With optPBE-vdW, we obtain for ScIrNiIn intermetallic (space group F-43m) a B_0 of 142 GPa.
With PET-MAD-S 1.6 (machine-learned potential), we obtain for the tungsten vanadium nitride WVN2 (space group P-6) a B_0 of 316 GPa.
Calculations on the nickel indium germanide Ni3In2Ge (space group P6/mmm) with HSE06 yield a B_0 of 124 GPa.
With MACE-MPA-0+D3(BJ) (machine-learned potential), we obtain for the cesium rubidium platinum hydride CsRbPtH2 (space group R3m) a B_0 of 15 GPa.
With EAM (force field), we obtain for CuPtAg4 intermetallic (space group C2/m) a B_0 of 138 GPa.
Calculations on Hf8Al3Pb intermetallic (space group P422) with PBEsol yield a B_0 of 113 GPa.
Calculations on LiInS2 (space group Pmn21) with PET-OMAD-S (machine-learned potential) yield a B_0 of 34 GPa.
Calculations on TiNiCoAl intermetallic (space group F-43m) with PBEsol yield a B_0 of 190 GPa.
With HSE06, we obtain for LaSbO4 (space group I41/a) a B_0 of 121 GPa.
With PBEsol, we obtain for Ra2NaO6I (space group Fm-3m) a B_0 of 81 GPa.
With PBEsol, we obtain for SnPbZnMgS4 (space group P2/m) a B_0 of 72 GPa.
Calculations on the scandium cobalt silicide ScCoSi (space group P4/nmm) with r2SCAN yield a B_0 of 127 GPa.
Calculations on CaInAuAl intermetallic (space group Cmc21) with PBEsol yield a B_0 of 72 GPa.
Calculations on Ti3Mo2 (space group R-3m) with HISS yield a B_0 of 179 GPa.
With PBEsol, we obtain for B2 AlPd (space group Pm-3m) a B_0 of 172 GPa.
With HSE06, we obtain for CrAlGa3 intermetallic (space group R-3m) a B_0 of 102 GPa.
When SiC (F-43m) is measured, the bulk modulus is 220 GPa (β). With PBEsol, we obtain for 3C-SiC (space group F-43m) a B_0 of 221 GPa.
With PBEsol, we obtain for InAg2BSe4 (space group I-4) a B_0 of 66 GPa.
Calculations on Ti2W7 intermetallic (space group P-3m1) with EAM (force field) yield a B_0 of 238 GPa.
With PET-MAD-S 1.6 (machine-learned potential), we obtain for NaK5O2Po (space group P4/mmm) a B_0 of 20 GPa.
With PBEsol, we obtain for the lutetium scandium tantalum oxide LuScTa2O8 (space group C2) a B_0 of 173 GPa.
In experiments on Ga2Se3 (Cc), the bulk modulus is 51 GPa (powder, high-pressure X-ray diffraction). Calculations on β-Ga2Se3 (space group Cc) with PBEsol yield a B_0 of 33 GPa.
As measured, MgH2 (P42/mnm) at ambient pressure has a bulk modulus of 43 GPa (give or take 2, at room temperature). With PBEsol, we obtain for alpha-MgH2 (space group P42/mnm) (at 1.5 GPa) a B_0 of 57 GPa.
With PBEsol, we obtain for Bi2TeO6 (space group Ccce) a B_0 of 115 GPa.
Calculations on the silver titanium telluride Ag4TiTe4 (space group I-42m) with HISS+SOC yield a B_0 of 36 GPa.
With PET-MAD-S 1.6 (machine-learned potential), we obtain for Hf2ZrRh6Ga3 intermetallic (space group Immm) a B_0 of 183 GPa.
With PET-MAD-S 1.6 (machine-learned potential), we obtain for CdBe2Se2Te (space group Cmc21) a B_0 of 60 GPa.
With PBEsol, we obtain for Nb2RuMo intermetallic (space group C2/m) a B_0 of 241 GPa.
With PET-OMAD-S (machine-learned potential), we obtain for MgAgZn4Al6 intermetallic (space group C2/m) a B_0 of 72 GPa.
With SevenNet-0 (machine-learned potential), we obtain for AlB2P2As (space group Imm2) a B_0 of 105 GPa.
With r2SCAN, we obtain for the indium aluminum nitride InAl6N7 (space group R3m) a B_0 of 196 GPa.
Calculations on the strontium hafnium nickel arsenide SrHfNiAs2 (space group I-4m2) with PBEsol yield a B_0 of 71 GPa.